Task: estimate the PW91 result for Ga2ZnO4 (I41/amd).
Answer: calculated widest gap near the Fermi level 2.595 eV and calculated gap between filled and empty levels 2.595 eV

Q: What does DFT-r2SCAN give for galena (PbS) (Fm-3m)?
A: The calculated widest gap near the Fermi level is 0.700 eV and the calculated gap between filled and empty levels is 0.700 eV.
As measured, PbS (Fm-3m) has a band gap of 0.4 eV (bulk).

Q: What does DFT-HSE06 give for BiCdO2Br (P21/m)?
A: The calculated widest gap near the Fermi level is 3.700 eV and the calculated gap between filled and empty levels is 3.700 eV.
Experimentally, BiCdO2Br (alloy, I4/mmm) has a band gap of 2.76 eV (nanostructure, diffuse reflectance).

Task: estimate the DFT (LDA) result for ZnSiO3 (R32).
Answer: calculated widest gap near the Fermi level 3.188 eV and calculated gap between filled and empty levels 3.188 eV

Task: estimate the DFT-PBE result for AlN (F-43m).
Answer: calculated widest gap near the Fermi level 3.312 eV and calculated gap between filled and empty levels 3.312 eV
In the lab, AlN (F-43m) shows a band gap of 5.34 eV (zinc blende, indirect).

Q: What does DFT-HSE06 give for vacancy-ordered double perovskite PtCs2I6?
A: The calculated widest gap near the Fermi level is 1.599 eV and the calculated gap between filled and empty levels is 1.341 eV.
Experimentally, PtCs2I6 (Fm-3m) has an optical gap of 1.3 eV (powder, UV-vis-NIR with integrating sphere).

Task: estimate the DFT-PBEsol result for a neutral As antisite on the P site (AsP) in Al4PAs2Sb (P-42m) (64-atom cell).
Answer: calculated widest gap near the Fermi level 0.552 eV and calculated gap between filled and empty levels 0.552 eV

Q: What does r2SCAN+D3(BJ)-ATM give for a Si atom occupying a Ga lattice site (SiGa) (site 5 of 6) in Ga6P5As (Cm) (1 in 18)?
A: The calculated widest gap near the Fermi level is 0.772 eV and the calculated gap between filled and empty levels is 0.000 eV.

Task: estimate the DFT-PBE result for a neutral O vacancy defect (VO) in Sn2Rb2O3 (R-3m) (28-atom cell).
Answer: calculated widest gap near the Fermi level 0.549 eV and calculated gap between filled and empty levels 0.549 eV

Q: What does HSE06@PBE give for a neutral Cl vacancy defect (VCl) (next to 4 Li and 2 Na) in ordered Na0.5Li0.5Cl (P4/mmm) (32-atom cell)?
A: The calculated widest gap near the Fermi level is 4.806 eV, the calculated gap between filled and empty levels is 1.127 eV, the net spin moment of the cell is 1 μB and the largest spin moment on one atom is 0.021 μB.

Q: What does DFT-PBE give for α-cristobalite SiO2?
A: The calculated widest gap near the Fermi level is 5.622 eV and the calculated gap between filled and empty levels is 5.622 eV.
Experiment gives SiO2 (phase not stated) a band gap of 9.0 eV (300 K).

Q: What does DFT-r2SCAN give for Ga substituting for Sn (site 1 of 2) in Sn3GeO8 (Cmmm) (1 in 6)?
A: The calculated widest gap near the Fermi level is 1.986 eV and the calculated gap between filled and empty levels is 0.000 eV.